Calculated properties

Cu$_{5}$GaSi$_{2}$Se$_{8}$(01$\bar{1}$) (#1) by r2SCAN => specific surface energy 0.36 J m-2
Na2Zn11S12 (P-4m2) by HSE06 => calculated electronic band gap 3.20 eV
VO$_{2}$F (#152) by HSE06 => calculated minimum direct band gap 3.18 eV, mass density 3.39 g cm⁻³, ΔE vs. competing phases 54 meV atom⁻¹
Ga$_{3}$AlN$_{4}$ (#6) by HSE06 => calculated minimum direct band gap 3.72 eV [measured: Ga3AlN4 (alloy, P63mc): band gap 3.95 eV (film, 106 nm, 300 K, spectroscopic ellipsometry)]
Cu2 Mg1 Si1 Te4 (I-4) by DD-r²SCANH with spin-orbit coupling => E$_{g}$^dir − E$_{g}$ (DD-r2SCANH) 0.18 eV
Na2HfMoO6 (P-31c) by r2SCAN => net spin moment 0.00 μB/atom
Be$_{8}$Se$_{9}$ (#8) by r²SCAN+rVV10 => mass density 4.27 g cm⁻³, ΔE vs. competing phases 45 meV atom⁻¹, cohesive energy of the solid 4.10 eV per atom
RuSi2 (Cmce) by r2SCAN => mass density 6.25 g cm⁻³, ΔE vs. competing phases -47 meV atom⁻¹, cohesive energy of the solid 5.78 eV per atom